Calculations on magnesium chromate (P2₁/c) with HSE06 yield a calculated smallest direct gap of 4.393 eV.
Calculations on K₂ThSnSeS₃ (Pm) with HSE06 yield a calculated smallest direct gap of 2.190 eV.
Calculations on BiPSe₂I₂ (Pm) with LDA yield a calculated smallest direct gap of 1.124 eV.
Calculations on Al₆PAs₅ (P-4m2) with r²SCAN+D3(BJ)-ATM yield a calculated smallest direct gap of 1.774 eV.
With B1WC, we obtain for beta-Al2TiO5 (Cmcm) (+2.4% uniaxial strain along [010], other dimensions held) a calculated smallest direct gap of 4.771 eV.
Calculations on Cd2Si2P3Bi (C2) with HSE06 yield a calculated smallest direct gap of 1.181 eV.
With GW (G0W0 from r²SCAN), we obtain for Li₂ScTlS₂Se₂ (P1) (-2.25% uniaxial strain along [010], other dimensions held) a calculated smallest direct gap of 3.344 eV.
Calculations on B1 aluminum nitride with QSGW yield a calculated smallest direct gap of 8.569 eV. Experiment gives AlN (F-43m) a smallest direct gap of 5.93 eV (film, spectroscopic ellipsometry).
Calculations on CdZn₄SeTe₄ (R3m) (-2.4% biaxial strain in the (10-10) plane) with HISS yield a calculated smallest direct gap of 1.559 eV, an elastic strain energy of 10.07 meV atom⁻¹ and an average in-plane normal stress (+ tensile, − compressive) of -2.397 GPa.
Calculations on Ba₂Lu₂O₅ (P4/mmm) (+1.5% biaxial strain in the (001) plane) with r²SCAN yield a calculated smallest direct gap of 2.448 eV.
Calculations on Li2CdSnSe2Te2 (C2) with r²SCAN yield a calculated smallest direct gap of 1.403 eV.
Calculations on WAlO₄ (C2/m) (+2% biaxial strain in the (001) plane) with MVS yield a calculated smallest direct gap of 1.756 eV.
Calculations on Ga₂AlPAs₂ (I-4m2) (+0.8% biaxial strain in the (001) plane) with DD-r²SCANH yield a calculated smallest direct gap of 2.107 eV.
With HSEsol, we obtain for gallium nitride (P4₂/mnm) (at 4 GPa) a calculated smallest direct gap of 3.260 eV. Measurements on GaN (hexagonal, P63mc) at ambient pressure find a band gap of 3.4 eV.
Calculations on ZrTiPt₂Si₂ (P-4m2) (-1.6% biaxial strain in the (100) plane) with r²SCAN yield a calculated smallest direct gap of 1.296 eV.
Calculations on Ba2SrPbSe4 (P2/m) (+1.5% biaxial strain in the (001) plane) with evGW0@r²SCAN yield a calculated smallest direct gap of 3.206 eV.